First-principles data

ilmenite-type KSbO3
functional: optB86b-vdW
volume per atom: 16 Å³/atom
experiment: volume = 15.11 Å³/atom (diffraction)

trigonal ZrSeS (P3m1, trigonal)
functional: r²SCAN+D4
volume per atom: 25 Å³/atom